First-principles data

crystal	symmetry	case	method	remark	result	experimental value
PtNiO2	-	(11-20) film, about 7 Å thick (on the ordered crystal's own axes), with Cr for the outermost Ni	HSE06	-	electronic DOS in a window of about ±0.2 eV centered on the Fermi energy 0.191 states/eV per atom; DOS spin polarization near EF 79.40 %	-
(10-11)-oriented Au2Ca4Ge surface	R-3m, rhombohedral	4.3-Å-thick slab	PBEsol	-	electron work function 2.49 eV	-
Cu4NiRh	P4/mmm, tetragonal	-	HSE06	doubtful: it includes the strain energy of another functional's geometry	enthalpy of formation 0.09 eV/atom	-
(110)-oriented NbRu2Zr surface	Fm-3m, cubic	6.7-Å-thick slab	PET-OMAD-S (machine-learned potential)	-	surface energy 2.05 J/m²	-
(10-10)-oriented Hf6PtTe2 surface	P-62m, hexagonal	6.6-Å-thick slab	r²SCAN	-	electron work function 3.92 eV	-
Cu12NiPt3	Im-3m, cubic	-	PBEsol+DMFT	-	largest persistent d-electron local moment in the paramagnet 0.251 μB; largest instantaneous d-electron local moment 0.962 μB; quasiparticle mass enhancement 1.151	-
(0001)-oriented Ag2Pt3 surface	R-3m, rhombohedral	11.7-Å-thick slab	PBEsol	-	electronic DOS in a window of about ±0.2 eV centered on the Fermi energy 0.582 states/eV per atom	-
MgS5SeZn5	R3m, rhombohedral	neutral Zn self-interstitial (Zn_i), 36-atom supercell, referenced to the pure elements	r²SCAN	-	energy of formation 2.83 eV	-
B3Si	Imma, orthorhombic	neutral Si vacancy (V_Si) (site 2 of 2), simulation box of 32 atoms	LDA	-	calculated largest Eg near the Fermi energy 0.425 eV; calculated electronic gap between occupied and empty levels 0.425 eV	undoped B3Si (Imma): band gap = 2.0 eV (diffuse reflectance)
(11-20)-oriented F6PdSr surface	R-3m, rhombohedral	14.5-Å-thick slab	HISS	-	calculated energy gap 5.20 eV	-
CsGeBrI2	P1	Cl substituting for I, 1 in 14	r²SCAN	-	length of lattice vector a 5.763 Å; unit-cell edge length b 6.034 Å; unit-cell edge length c 5.998 Å; average nearest-neighbor distance at the 2-coordinate dopant site 2.830 Å; relative variation of the volume per atom -0.830 %	-
(010)-oriented Ca2Se4Sn surface	Pbam, orthorhombic	17.5-Å-thick slab	HSE06	-	calculated energy gap 1.22 eV	-
BMg2Pt6	Fm-3m, cubic	-	sX-LDA	-	electronic DOS in a window of about ±0.4 eV centered on the Fermi energy 0.290 states/eV per atom	-
MnP-type platinum monosilicide	-	Cu incorporated on the Pt sublattice (Cu_Pt), substitution level 1/16	r²SCAN+SOC	-	electronic DOS in a window of about ±0.4 eV centered on the Fermi energy 0.251 states/eV per atom	-
beryllium selenide	P4/nmm, tetragonal	Sb incorporated on the Se sublattice (Sb_Se), substitution level 1/16	PET-OMat-S+D3(BJ) (machine-learned potential)	-	substitutional energy 2.91 eV	-
Au5O2Rb7	Immm, orthorhombic	N incorporated on the O sublattice (N_O), substitution level 1/4	M08-SO	-	total spin moment per cell 1 μB; highest spin magnetic moment among all atomic sites 0.556 μB	-